formula	space group	system	observed	functional	remark	result
CdZn$_{6}$Se$_{7}$	R3m, #160	-	-	DFT (PBEsol)	-	lowest optical phonon at the zone centre (negative if imaginary) 25.36 cm⁻¹
zinc metagermanate	C2/c, #15	-	-	rMS-RPBEl	doubtful: it includes the strain energy of another functional's geometry	energy of formation -1.39 eV/atom
GaBNP	P3m1, #156	-3% isotropic strain within the (10-10) plane	-	rev-vdW-DF2	-	volume 11.3 Å³/atom
ZrPt$_{2}$SSe$_{5}$	P3m1, #156	under uniaxial strain of +1.5% in the [0001] direction	-	rVV10	-	lowest optical phonon at the zone centre (negative if imaginary) 23.28 cm⁻¹
LiTlGeF$_{6}$	P312, #149	-	-	DFT (PBEsol)	-	energy of formation -2.50 eV/atom
TaRu2Sb	P4/mmm	-	-	r2SCAN meta-GGA	-	resistivity times mean free path, ρλ (in the basal plane) 15.71 10⁻¹⁶ Ω m²; resistivity times mean free path, ρλ (along c) 5.418 10⁻¹⁶ Ω m²
CsRbPb$_{2}$Br$_{6}$	Pmn2$_{1}$, #31	-	-	DFT (PBEsol)	-	mean electron mass 0.61 m_e
Ta$_{2}$WSiC$_{4}$	P3m1, #156	-	-	HSE06 hybrid DFT	-	density of states within about 0.2 eV of the Fermi level 0.350 states/eV per atom
TiAuSi2	P4/mmm	-	-	PBEsol+DMFT	-	largest lasting moment of a d shell in the paramagnet 0.143 μB; largest instantaneous moment of a d shell 1.647 μB; mass enhancement of the quasiparticles 1.113
delafossite silver aluminium oxide	R-3m, #166	sheared by +4.5% between the [0001] and [11-20] axes	-	PBEsol+D3	-	theoretical smallest direct gap 2.833 eV
Mg2CdZnO4	I-42m	-	-	DFT (PBEsol)	without LO-TO splitting	top optical phonon 517 cm-1
tetragonal strontium tungsten oxide	-	-	-	DFT (PBEsol)	-	volume 14.5 Å³/atom
In$_{5}$GaS$_{8}$	I-4, #82	under uniaxial strain of +2% in the [110] direction	-	DFT (PBEsol)	-	lowest optical phonon at the zone centre (negative if imaginary) 23.28 cm⁻¹
CoPtNi$_{2}$	P4/mmm, #123	-	-	PBEsol+DMFT	-	theoretical band gap 0.00 eV
KRhS2	P-3m1	-	-	rev-vdW-DF2	-	lowest optical phonon at the zone centre (negative if imaginary) 110.5 cm⁻¹
Sc$_{2}$PbZrO$_{6}$	R3, #146	-	-	r2SCAN meta-GGA	-	energy of formation -3.22 eV/atom
Ga$_{6}$P$_{5}$As	P-4m2, #115	-	-	r2SCAN meta-GGA	without LO-TO splitting	top optical phonon 388 cm-1
B3AlN3As	Pm	-	-	r2SCAN meta-GGA	-	energy of formation -0.60 eV/atom
Cd2PtAg	P4/mmm	-	-	WC	-	volume 17.3 Å³/atom
Zr$_{3}$GeO$_{8}$	P-43m, #215	-	Zr3GeO8 (I-42m): volume = 10.91 Å³/atom (diffraction)	rigid-ion Morse (force field)	-	volume 11.0 Å³/atom
PdPtS$_{2}$	I4$_{1}$22, #98	-	-	WC	-	energy of formation -0.42 eV/atom
MnGa$_{4}$	Im-3m, #229	under an applied pressure of 4 GPa	-	PBEsol+DMFT	-	largest lasting moment of a d shell in the paramagnet 0.614 μB; largest instantaneous moment of a d shell 1.969 μB; mass enhancement of the quasiparticles 1.653
Al$_{2}$BP$_{3}$	P3m1, #156	-	-	HSE06 hybrid DFT	-	theoretical smallest direct gap 2.123 eV
TiCoSi	P-62m, #189	-	-	r2SCAN meta-GGA	-	lowest optical phonon at the zone centre (negative if imaginary) 101.2 cm⁻¹